{"compound": "LiBiCu2F8", "space_group": "I422, No. 97", "method": "r2SCAN", "calculated band gap [eV]": 2.25}
{"compound": "Au3Bi", "space_group": "Pmmn, No. 59", "method": "HSE06", "calculated band gap [eV]": 0.00}
{"compound": "LaCe2UO8", "space_group": "Pmmm, No. 47", "method": "HSE06", "calculated band gap [eV]": 2.18}
{"compound": "CsAtF", "space_group": "I4/mmm", "method": "HSE06", "calculated band gap [eV]": 2.15}
{"compound": "Ag3Cr2TiSe6", "space_group": "C2/m, No. 12", "method": "r2SCAN", "calculated band gap [eV]": 0.00}
{"compound": "Al4B6O15", "space_group": "R3", "method": "HSE06", "calculated band gap [eV]": 7.76}
{"compound": "C20H28Cu3N4O16", "space_group": "P-1, No. 2", "method": "HSE06", "calculated band gap [eV]": 4.00}
{"compound": "Cs3TaS4", "space_group": "Pnma", "method": "HSE06", "calculated band gap [eV]": 3.93}
{"compound": "GeS", "space_group": "Amm2", "experiment": "GeS (orthorhombic layered alpha-GeS, Pnma): band gap 1.56 eV (300 K, optical absorption)", "method": "HSE06", "calculated band gap [eV]": 0.00}
{"compound": "TaWO5", "space_group": "C2/c, No. 15", "method": "HSE06", "calculated band gap [eV]": 1.42}
{"compound": "BaCuSb", "space_group": "I41md, No. 109", "method": "HSE06", "calculated band gap [eV]": 0.78}
{"compound": "Co2Pd", "space_group": "Fd-3m", "method": "HSE06", "calculated band gap [eV]": 0.00}
{"compound": "CuScS2", "space_group": "C2/m, No. 12", "experiment": "CuScS2 (P3m1): band gap 2.05 eV (powder, diffuse reflection spectroscopy)", "method": "r2SCAN", "calculated band gap [eV]": 0.95}
{"compound": "Na3Rh(NO2)6", "space_group": "R-3m", "method": "HSE06", "calculated band gap [eV]": 4.42}
{"compound": "PbAlO(BO3)", "space_group": "Pbcn", "method": "r2SCAN", "calculated band gap [eV]": 3.12}
{"compound": "Sr6Mn3FeO14", "space_group": "Amm2, No. 38", "method": "HSE06", "calculated band gap [eV]": 0.00}
{"compound": "BiNiB3O7", "space_group": "Aem2, No. 39", "method": "HSE06", "calculated band gap [eV]": 4.08}
{"compound": "Rb3PbZn2F9", "space_group": "P-3m1, No. 164", "method": "r2SCAN", "calculated band gap [eV]": 4.42}
{"compound": "CsTl2Sc3F12", "space_group": "R-3m, No. 166", "method": "HSE06", "calculated band gap [eV]": 6.47}
{"compound": "CsSrNpCl6", "space_group": "P-31c, No. 163", "method": "HSE06", "calculated band gap [eV]": 3.84}
{"compound": "RbNiPS4", "space_group": "I4/mcm, No. 140", "method": "HSE06", "calculated band gap [eV]": 2.89}
{"compound": "RaSbO2Br", "space_group": "Cmcm, No. 63", "method": "HSE06", "calculated band gap [eV]": 3.61}
{"compound": "BaLa3(BO3)4", "space_group": "R32, No. 155", "method": "r2SCAN", "calculated band gap [eV]": 0.00}
{"compound": "KLa5S8", "space_group": "I-4", "method": "HSE06", "calculated band gap [eV]": 2.90}
{"compound": "Ag2PuBr8", "space_group": "C2/m, No. 12", "method": "HSE06", "calculated band gap [eV]": 1.54}
{"compound": "Ca(OH)2", "space_group": "C2/c", "method": "HSE06", "calculated band gap [eV]": 6.25}
{"compound": "NiAgAu", "space_group": "P4/nmm, No. 129", "method": "HSE06", "calculated band gap [eV]": 0.00}
{"compound": "C16H14O2S", "space_group": "P-1", "method": "HSE06", "calculated band gap [eV]": 2.37}
{"compound": "HfZrFe4", "space_group": "F-43m", "method": "HSE06", "calculated band gap [eV]": 0.00}
{"compound": "NaErGeO4", "space_group": "Pnma, No. 62", "method": "HSE06", "remark": "4f levels left out", "calculated band gap [eV]": 5.53}
{"compound": "SiSeS", "space_group": "Ima2, No. 46", "method": "GW (G₀W₀@r2SCAN)", "calculated band gap [eV]": 4.21}
{"compound": "Hg3NpSe2Cl6", "space_group": "C2/m, No. 12", "method": "r2SCAN+rVV10", "calculated band gap [eV]": 1.62}